Simulation summary

At the PET-OMAD-S (machine-learned potential) level, Cu3Mg3P4 (P-43m, cubic) shows an average volume per atom of 17.4 A^3/atom.

At the optB88-vdW level, Mo2ReSe8W (Pmm2, orthorhombic) (-1% biaxial strain in the (010) plane) shows an average volume per atom of 21.1 A^3/atom.

At the PBEsol level, NbO8Ti2V (Cm, monoclinic) (-1% biaxial strain in the (001) plane) shows an average volume per atom of 12.0 A^3/atom.

According to rigid-ion Morse (force field), ferroelectric orthorhombic zirconium(IV) oxide (-2.4% biaxial strain in the (100) plane) has an average volume per atom of 11.1 A^3/atom. In the lab, unstrained ZrO2 (Pca21) shows a volume of 11.28 Å³/atom (diffraction).

At the PBEsol level, C2SiW (P6_3mc, hexagonal) (-2% biaxial strain in the (11-20) plane) shows an average volume per atom of 11.3 A^3/atom.

At the PBE level, C6Si5Sn (P3m1, trigonal) (+1.6% uniaxial strain along [0001]) shows an average volume per atom of 11.6 A^3/atom.

According to PBEsol, silver indium disulfide (R-3m, rhombohedral) has an average volume per atom of 19.1 A^3/atom. As measured, it has a volume of 19.76 Å³/atom (diffraction).

At the SevenNet-l3i5 (machine-learned potential) level, MoN3Nb2 (P-6m2, hexagonal) shows an average volume per atom of 10.7 A^3/atom.

According to PET-OMAD-S (machine-learned potential), Bi4Sb (I4/mmm, tetragonal) has an average volume per atom of 29.1 A^3/atom.

At the SevenNet-l3i5 (machine-learned potential) level, ordered In0.5Ga0.25Al0.25Sb (Pmm2, orthorhombic) (+1% biaxial strain in the (001) plane) shows an average volume per atom of 33.4 A^3/atom.

At the PET-OMat-S (machine-learned potential) level, VGeSi (Fdd2) (+0.75% uniaxial strain along [100]) shows an average volume per atom of 13.9 A^3/atom.

At the MACE-MPA-0 (machine-learned potential) level, HfZrSe4 (P21/m) (remark: doubtful: it relaxed to a cell whose proportions differ from the given one's by over 8%) shows an average volume per atom of 31.3 A^3/atom.

According to r2SCAN, AgInLa6 (P-6m2, hexagonal) has an average volume per atom of 31.7 A^3/atom.

At the PBE level, BaFe2S3 (Cmcm, orthorhombic) (+1.5% uniaxial strain along [100]) (remark: doubtful) shows an average volume per atom of 20.4 A^3/atom. When unstrained BaFe2S3 (Cmcm) is measured, the volume is 21.70 Å³/atom (diffraction).

According to PBEsol, CuFeNi4S8 (F-43m, cubic) (+1% uniaxial strain along [111]) has an average volume per atom of 14.5 A^3/atom.

According to PBE, wurtzite CdTe (P63mc) has an average volume per atom of 36.3 A^3/atom. Experiment gives CdTe (F-43m) a volume of 34.01 Å³/atom (diffraction).

At the TPSS level, CoIrNbNi (Pmmm, orthorhombic) shows an average volume per atom of 13.1 A^3/atom.

At the PBE level, STe5Zn6 (Cm, monoclinic) shows an average volume per atom of 27.9 A^3/atom.

At the r2SCAN level, O4PaY (I4_1/amd, tetragonal) (+4.5% biaxial strain in the (001) plane) shows an average volume per atom of 13.8 A^3/atom.

According to PBE, baddeleyite-type NbNO (P21/c) (+1.5% uniaxial strain along [001]) has an average volume per atom of 10.9 A^3/atom. In experiments on unstrained NbNO (P21/c), the volume is 10.65 Å³/atom (diffraction).

According to LDA, ordered W0.25Mo0.75Se2 (Imm2, orthorhombic) has an average volume per atom of 19.8 A^3/atom.

According to rigid-ion Morse (force field), ordered Sn0.5Si0.5O2 (Pmn2_1, orthorhombic) (+0.75% biaxial strain in the (100) plane) has an average volume per atom of 10.2 A^3/atom.

According to PBE+D3(BJ), ordered MoS0.5Se1.5 (P-3m1, trigonal) (P-3m1 order with 5% unlike pairs) has an average volume per atom of 19.1 A^3/atom.

At the r2SCAN level, dimagnesium plumbide (Fm-3m, cubic) shows an average volume per atom of 26.5 A^3/atom. In experiments on Mg2Pb (Fm-3m), the volume is 26.38 Å³/atom (293 K, diffraction).

At the PBE level, Y3Fe3Bi4 (Fdd2) shows an average volume per atom of 24.1 A^3/atom.

According to PBE+D3, Be3CdS3Se (R3m) has an average volume per atom of 17.3 A^3/atom.

At the r2SCAN level, fcc palladium monohydride shows an average volume per atom of 8.7 A^3/atom. Experimentally, it has a volume of 8.52 Å³/atom (diffraction).

According to PBE+D3(BJ), ordered W0.5Mo0.5OS (P-6m2, hexagonal) (at 2 GPa) has an average volume per atom of 13.9 A^3/atom.

At the rev-vdW-DF2 level, CuFeSeTe (Pmm2, orthorhombic) shows an average volume per atom of 21.5 A^3/atom.

According to RPBE, Nb2Ru3 (R-3m) has an average volume per atom of 15.8 A^3/atom.

At the optB88-vdW level, WC-type tantalum monoarsenide (-1.5% biaxial strain in the (0001) plane) shows an average volume per atom of 17.5 A^3/atom.

At the r2SCAN level, F3La4N3 (P2/m, monoclinic) shows an average volume per atom of 17.7 A^3/atom.